First-principles data

compound & symmetry & system & functional & remark & result & experimental value \\
\hline
Cd1 F4 Rb2 & I4/mmm, No. 139 & (0 0 1) surface, slab thickness = 13.8 Å & r2SCAN+rVV10 & - & E$_{vac}$ − E$_{VBM}$ 6.05 eV & - \\
Ag1 Cd1 Cu1 Ge1 S1 Te3 & P1, No. 1 & - & r2SCAN & - & mixing energy relative to Cu$_{2}$CdGeSTe$_{3}$ and Ag$_{2}$CdGeSTe$_{3}$ in the Cm structure -0.721 meV per atom & - \\
Ag3 Ca2 Mg1 & P-3m1, No. 164 & Na on the Ca site (site 2 of 3), substitution level 1/12 & PBEsol & - & electronic DOS in a window of about ±0.4 eV centered on the Fermi energy 0.501 states/eV per atom & - \\
Sn2GeSeTe2 & P3m1 & - & r2SCAN & - & cell length a 4.298 Å; lattice constant c 22.26 Å & - \\
CsAgPSe3 & P21/c & - & r2SCANh & - & calculated largest spacing between adjacent energy levels near the Fermi level 2.447 eV; calculated E$_{gap}$ (HOMO-LUMO) 2.447 eV & band gap 2.55 eV (powder, 295 K, diffuse reflectance) \\
Co2 Ge3 Rh1 Sc3 & Amm2, No. 38 & (0 1 0) surface, slab thickness = 22.1 Å & r2SCAN+rVV10 & - & electronic DOS in a window of about ±0.2 eV centered on the Fermi energy 0.590 states/eV per atom & - \\
Cs1 F6 Hg1 Li1 & P312, No. 149 & (11-20) surface, slab thickness = 5.5 Å & r2SCAN & doubtful: the cells may differ in a second way, such as a distortion that only some of them made, so their differences needn't come from the stated change & E$_{surf}$ 0.13 J/m² & - \\
Ru3 Si2 W1 & P4/mmm, No. 123 & - & SCAN+rVV10 & - & electronic DOS in a window of about ±0.4 eV centered on the Fermi energy 0.382 states/eV per atom & - \\
Mg1 O6 Ti3 & - & (11-20)-oriented film, with a thickness of about 8 Å, orientation given in the ordered crystal's own axes & HISS & - & EA 3.74 eV & - \\
ordered Mg$_{0.25}$Hg$_{0.75}$Te & Pmn2$_{1}$, No. 31 & neutral Te-on-Hg antisite defect (site 2 of 2), supercell of 32 atoms & GW (G0W0@r2SCAN) & - & calculated largest spacing between adjacent energy levels near the Fermi level 0.804 eV; calculated E$_{gap}$ (HOMO-LUMO) 0.804 eV & - \\
Cu1 S1 Te1 Y1 & P2$_{1}$/c, No. 14 & - & r2SCAN+SOC & - & E$_{f}$ -1.36 eV atom⁻¹ & - \\
Cu2ZnAlSe4 & I-42m & Ge substituting for Al, 1 in 4 & HSE06 & - & electronic DOS in a window of about ±0.4 eV centered on the Fermi energy 0.380 states/eV per atom & - \\
Ir1 Sr1 Zn2 & R3m, No. 160 & Mn on the Ir site, substitution level 1/8 & r2SCAN & - & electronic DOS in a window of about ±0.4 eV centered on the Fermi energy 0.456 states/eV per atom; near-E$_{F}$ spin polarization -2.91 %; net spin magnetic moment per cell 3.932 Bohr magnetons; maximum local spin moment 4.052 Bohr magnetons & - \\
K3RbGe2I8 & Amm2 & - & HSE06 & - & volume 44.4 Å³/atom & - \\
Hf1 N2 V1 & P4/mmm, No. 123 & - & SevenNet-l3i5 (machine-learned potential) & - & volume 10.5 Å³/atom & - \\
rock salt ScN & Fm-3m, No. 225 & Re on the Sc site, doped with 6.25% rhenium & r2SCAN & - & electronic DOS in a window of about ±0.4 eV centered on the Fermi energy 0.088 states/eV per atom; near-E$_{F}$ spin polarization -77.18 %; net spin magnetic moment per cell 2 Bohr magnetons; maximum local spin moment 1.170 Bohr magnetons & - \\
Ir3PtAl4 & P4/mmm & neutral Pt vacancy, 32-atom cell, from the pure elements & BEEF-vdW & - & formation enthalpy 1.82 eV & - \\
Hf1 S4 Se2 Sn2 & C2/m, No. 12 & 2D sheet, 3-layer stack & rVV10 & - & E$_{vac}$ − E$_{VBM}$ 6.17 eV & - \\
Cs4BeP2 & R-3m & (11-20) surface, 12.0 Å film & r2SCAN+SOC & doubtful: it includes the strain energy of another functional's geometry & E$_{surf}$ 0.26 J/m² & - \\
BaPdS2 & Cmcm & - & SevenNet-0+D3(BJ) (machine-learned potential) & - & E$_{f}$ -1.33 eV atom⁻¹ & - \\
C4 Ge3 Si5 Sn2 & Cm, No. 8 & P on the Ge site (next to 4 Si), doped with 11.1% phosphorus & optB88-vdW & - & electronic DOS in a window of about ±0.4 eV centered on the Fermi energy 0.167 states/eV per atom & - \\
Al2 As1 In2 P3 & P3m1, No. 156 & (11-20) surface, slab thickness = 8.1 Å & CHGNet 0.3.0 (machine-learned potential) & - & E$_{surf}$ 0.28 J/m² & - \\
Cr1 Na2 O4 & I-42m, No. 121 & (1 0 0) surface, slab thickness = 11.0 Å & HSE06 & - & calculated smallest direct gap 4.371 eV & - \\
La1 P1 Rh1 & I4$_{1}$md, No. 109 & C on the P site, substitution level 1/10 & r2SCAN & - & cell length a 4.167 Å; lattice constant c 14.05 Å; ⟨d$_{NN}$⟩ (dopant site, 3-fold coordination) 1.947 Å; ΔV/V (per-atom volumes) -1.093 % & - \\
C1 N2 Nb3 & Immm, No. 71 & - & AM05 & - & electronic DOS in a window of about ±0.2 eV centered on the Fermi energy 0.371 states/eV per atom & - \\
Cu2 Sb2 Se5 & - & neutral Se-on-Cu antisite defect in a sheet, supercell of 36 atoms & HSE06 & doubtful & work function Φ 5.86 eV & - \\
Ga2 N2 O1 S1 Zn2 & Pm, No. 6 & - & PBEsol & - & Voigt–Reuss–Hill shear modulus 58.20 GPa; modulus of elasticity (Hill average) 152.3 GPa; max. Γ phonon freq. (computed cell) 629.8 cm-1; mixing energy relative to ZnGaNO and ZnGaNS in the Pmc21 structure 66.60 meV per atom; polycrystalline Poisson's ratio ν (Hill average) 0.308; longitudinal sound velocity v$_{l}$ (polycrystalline) 6.238 km s⁻¹ & - \\
Sn2 Tm1 Zn1 & P4/nmm, No. 129 & - & v2-sregTM & - & magnetic moment 0.35 Bohr magnetons per atom & - \\
Al1 Mo1 Ru2 & P4/mmm, No. 123 & - & LDA & - & electronic DOS in a window of about ±0.2 eV centered on the Fermi energy 0.586 states/eV per atom; Fermi-surface average of v$_{F}$ 4.901 10⁵ m/s & - \\
Mo1 Re1 Se4 & Pmmn, No. 59 & 2D sheet, 4-layer stack & HISS & - & work function Φ 4.50 eV & - \\
In3AlP2Sb2 & Fmm2 & neutral Al interstitial, 32-atom cell, from the pure elements & r2SCAN & - & formation enthalpy 2.33 eV & - \\
Cs2 Se3 Zr1 & Cmcm, No. 63 & neutral missing Zr atom, 24-atom cell, chemical potentials of the pure elements & r2SCAN+D3(BJ)-ATM & - & formation enthalpy 7.52 eV & - \\